According to PBEsol, ordered In0.2Ga0.6Al0.2As0.4Sb0.6 (Cm) has a shear modulus (Hill average) of 31.00 GPa, a Young's modulus (Hill average) of 78.28 GPa, a highest zone-centre vibration of the computed cell of 321.2 cm⁻¹, an energy of mixing from Ga4AlAs2Sb3 and In4AlAs2Sb3 in the Cm structure of 10.10 meV/atom, a Poisson's ratio (Hill average) of 0.262 and a Vickers hardness (empirical estimate) of 4.682 GPa.

According to PET-OMAD-S (machine-learned potential), Sr2RuH6 (Fm-3m) has a longitudinal speed of sound in a polycrystal of 4.479 km/s, a transverse speed of sound in a polycrystal of 2.613 km/s and an elastic Debye temperature of 378.9 K.

According to PBEsol, LaCo2Ga2 (I4/mmm) has a density of states within about 0.2 eV of the Fermi level of 0.559 states/eV per atom, a shear modulus (Hill average) of 42.25 GPa, a Young's modulus (Hill average) of 112.0 GPa, an elastic constant C11 of 162.8 GPa, an elastic constant C12 of 102.2 GPa and an elastic constant C13 of 76.63 GPa.

According to HSE06, Ca3As2P (P-62m) (+1.5% uniaxial strain along [0001], other dimensions held) has a calculated band gap of 0.44 eV.

At the r2SCAN level, Ta2Nb4AsP5 (Cm) shows a formation energy of -1.03 eV per atom.

According to r2SCAN, Mo3NbN4 (I4/mmm) has a formation energy of -0.36 eV per atom.

At the PET-OMAD-S+D3(BJ) (machine-learned potential) level, W3MoS4Te4 (P3m1) (remark: without LO-TO splitting) shows a highest zone-center phonon of 418 cm⁻¹.

According to PET-OMat-S (machine-learned potential), Ca2SF2 (P-3m1) (+3% shear strain between [0001] and [1-100]) has a lowest optical phonon at the zone centre (negative if imaginary) of 141.8 cm⁻¹.

At the PBEsol level, InGaBP3 (P63mc) (remark: without LO-TO splitting) shows a highest zone-center phonon of 677 cm⁻¹.

At the r2SCAN level, BSi2P (I-42d) (at 8 GPa) shows a lowest optical phonon at the zone centre (negative if imaginary) of 210.2 cm⁻¹.

According to PBEsol, Hf2TiN3 (Immm) has a lowest optical phonon at the zone centre (negative if imaginary) of 136.4 cm⁻¹.

According to EAM (force field), gamma-TiCu (P4/nmm) (-1.5% biaxial strain in the (110) plane) has a lowest optical phonon at the zone centre (negative if imaginary) of 162.9 cm⁻¹.

According to r2SCAN, ZrCoNiSi2 (I-4m2) (+2% uniaxial strain along [001], other dimensions held) has a magnetic moment of 0.26 μB per atom.

At the PET-OMat-S (machine-learned potential) level, L12 MnPd3 (Pm-3m) shows a formation energy of -0.25 eV per atom.

According to LDA, CaPtAl3 (I4mm) has a density of states within about 0.2 eV of the Fermi level of 0.425 states/eV per atom.

At the r2SCAN level, LaCuO2 (Pmma) shows an electron effective mass of 0.64 electron masses.

According to r2SCAN, Cu2ZnSnS2Te2 (Fmm2) (at 4 GPa) (remark: without LO-TO splitting) has a highest zone-center phonon of 315 cm⁻¹.

Experiment gives MnGaGe (P4/nmm) a saturation moment per atom of 0.5533 μB (4.2 K, saturation magnetization). At the WC level, MnGaGe (P4/nmm) shows a magnetic moment of 0.72 μB per atom.

At the PBEsol+DMFT level, WHfMo2S8 (P-6m2) shows a largest lasting moment of a d shell in the paramagnet of 0.059 μB, a largest instantaneous moment of a d shell of 1.737 μB and a mass enhancement of the quasiparticles of 1.008.

According to r2SCAN, Na2AcYTe3S (Pm) has an electron effective mass of 0.52 electron masses.

At the r2SCAN level, YSc2In2N5 (I4/mmm) shows a calculated smallest direct gap of 0.923 eV.

According to Stillinger-Weber (force field), ZnTe (P63mc) (at 2 GPa) has a lowest optical phonon at the zone centre (negative if imaginary) of 28.35 cm⁻¹.

In experiments on unstrained ZnSnP2 (I-42d), the band gap is 1.45 eV (298 K). At the r2SCAN level, ZnSnP2 (P-4m2) (+1.6% biaxial strain in the (001) plane) shows a calculated smallest direct gap of 0.811 eV.

At the HSE06 level, Ag2VPO6 (C2/m) (-2% biaxial strain in the (010) plane) shows a calculated smallest direct gap of 3.174 eV.